Calculated properties

crystal  symmetry  system  observed  theory  remark  result
Li4SO3H4  Pm  -  -  HSE06  doubtful: the cell and its end members may not have kept one structure  mixing energy relative to LiOH and LiSH in the Ama2 structure 37.86 meV atom⁻¹
FeCoPt2  Cm, monoclinic  (010) facet, 4.0 Å thick film  -  r2SCAN  doubtful: it includes the strain energy of another functional's geometry  specific surface energy 2.09 J m⁻²
cesium hexachloroplumbate(IV) (Cs2PbCl6)  P-3, trigonal  O(i) (q = 0) defect, supercell size: 27 atoms  -  revM11  -  computed energy gap between occupied and unoccupied states 7.350 eV
Sc2Al3Ge2  C2/m, monoclinic  -  -  r2SCAN  -  formation energy per atom -0.53 eV atom⁻¹
AcOCl  P4/nmm  -  volume = 21.31 Å³/atom (diffraction)  r2SCAN  -  volume 21.6 Å³ per atom
lithium orthoantimonate (Li3SbO4)  P2/c, monoclinic  -  -  r2SCAN  -  computed Eg 4.07 eV
Mg4ScZn5  P4/mmm  neutral Zn vacancy (site 2 of 3), 40-atom cell  -  HISS  -  electronic density of states near the Fermi level (within about 0.4 eV) 0.300 states/eV per atom
Rb2Cu2Mn2TeS3  C2, monoclinic  -  -  r2SCAN  not the ground state  volume 23.9 Å³ per atom
In3GaAl6As6Sb4  C2, monoclinic  -  -  r2SCAN  -  electron band mass 0.09 m0
YRu2GeP  I4mm, tetragonal  v(Y) (q = 0) defect, supercell size: 25 atoms  -  MGGAC  -  electronic density of states near the Fermi level (within about 0.4 eV) 0.412 states/eV per atom
HfZn3Al2Ga  C2/m, monoclinic  -  -  r²SCAN+SOC  -  electronic density of states near the Fermi level (within about 0.4 eV) 0.291 states/eV per atom; mixing energy relative to HfZn3Ga3 and HfZn3Al3 in the R-3m structure -4.116 meV atom⁻¹
Y3PdAg2  P4/mmm, tetragonal  -  -  PET-MAD-S 1.6 (machine-learned potential)  -  shear modulus (VRH average) 27.48 GPa; aggregate Young's modulus Y (VRH) 72.90 GPa; elastic constant C11 103.7 GPa; elastic constant C12 54.59 GPa; elastic constant C13 52.89 GPa; elastic constant C33 101.0 GPa
MnFeAl2  I-4m2  (100) surface, 3.6 Å film  -  LDA  doubtful: it includes the strain energy of another functional's geometry  specific surface energy 2.06 J m⁻²
Mg4Rh5Zn  P4/mmm  -  -  PBEsol  -  elastic constant C33 193.5 GPa; elastic constant C44 87.85 GPa; Hill-averaged Poisson ratio 0.289; polycrystalline P-wave velocity 5.381 km/s; isotropic aggregate VS 2.930 km/s; θD from elastic constants 400.6 K
Hf3ZrS4Se4  P2/m  Te substituting for Se (next to 3 Hf), 1 in 8  -  r²SCAN+D3(BJ)  -  lattice constant a 6.430 Å; b-axis length 3.713 Å; unit-cell parameter c 12.36 Å; average distance from the dopant site to its 3 nearest neighbors 2.864 Å; relative change in volume per atom 2.171 %
Nb2Co3Cu  Ama2  -  -  HSE12s  -  electronic density of states near the Fermi level (within about 0.4 eV) 0.495 states/eV per atom; spin polarisation of the electronic states near the Fermi level 4.28 %; largest single-site spin moment (m_max) 2.367 Bohr magnetons
Hf2FePtSb2  I-42d, tetragonal  Fe(Sb) (q = 0) defect, supercell size: 24 atoms  -  PBEsol  doubtful  total magnetization of the cell 3 Bohr magnetons
BaCaAg2As2  P-3m1, trigonal  Au(Ag) defect, 1 of 8 replaced  -  r2SCAN  -  computed energy gap between occupied and unoccupied states 0.029 eV
NiCu5  P-3m1  (11-20) surface, 7.5 Å film  -  WC  -  computed Eg 0.00 eV
CoPtNi2  P4/mmm  neutral Pt vacancy, 32-atom cell  -  r²SCAN+rVV10  -  electronic density of states near the Fermi level (within about 0.4 eV) 0.961 states/eV per atom; spin polarisation of the electronic states near the Fermi level -71.96 %; total magnetization of the cell 32.42 Bohr magnetons; largest single-site spin moment (m_max) 2.183 Bohr magnetons
Sc3RhNi2  P4/mmm, tetragonal  (110) facet, 4.4 Å thick film  -  BEEF-vdW  doubtful: it includes the strain energy of another functional's geometry  specific surface energy 1.35 J m⁻²
La3Ir  Pnma, orthorhombic  (100) facet, 7.3 Å thick film  -  r2SCAN  -  specific surface energy 0.94 J m⁻²
TaPt3S4Se4  P3m1, trigonal  v(Pt) (q = 0) defect (site 1 of 3), vs. pure elements, 36 atoms/cell  -  PET-OMat-S (machine-learned potential)  doubtful: it includes the strain energy of another functional's geometry  formation enthalpy 3.53 eV
CdSnGe2O7  Imma  neutral O vacancy (site 1 of 4), 44-atom cell, from the pure elements  -  SevenNet-l3i5 (machine-learned potential)  -  formation enthalpy 3.67 eV
MgPd3Au3  P6_3/m, hexagonal  -  -  PET-OMat-S (machine-learned potential)  without LO-TO splitting  ω_max(Γ) 236 cm-1
Mn5Si3-type Y5Si3  -  Gd(Y) defect (15-fold site), 1 of 20 replaced  -  PBEsol  -  lattice constant a 8.378 Å; unit-cell parameter c 6.291 Å; average distance from the dopant site to its 15 nearest neighbors 3.474 Å; relative change in volume per atom 0.145 %
AgIn5  Cmmm, orthorhombic  (010) facet, 19.6 Å thick film  -  LDA  doubtful  electronic density of states near the Fermi level (within about 0.2 eV) 0.394 states/eV per atom
SrScCuSeTe2  Cmcm  (110) surface, 4.0 Å film  -  HSE06  -  nearest-neighbor distance averaged over all atoms 2.567 Å; vertical distance between the film's topmost and bottommost nuclei 3.095 Å; minimum interatomic distance 2.344 Å
Fe5Co3PdNi  P4mm, tetragonal  -  -  r2SCAN  doubtful: it relaxed to a cell whose proportions differ from the given one's by over 8%  bulk elastic modulus 188 GPa
NiSbAs  Pmn21  neutral Sb-on-Ni antisite, 24-atom cell, from the pure elements  -  MACE-MPA-0 (machine-learned potential)  -  formation enthalpy 2.22 eV
Ag3CuO2  R-3m, rhombohedral  N(O) defect, 1 of 8 replaced  -  PBEsol  -  computed energy gap between occupied and unoccupied states 0.000 eV
K2HOCl  P2_1/m, monoclinic  -  -  r2SCAN  doubtful  mh* (harmonic average over directions) 3.665 m0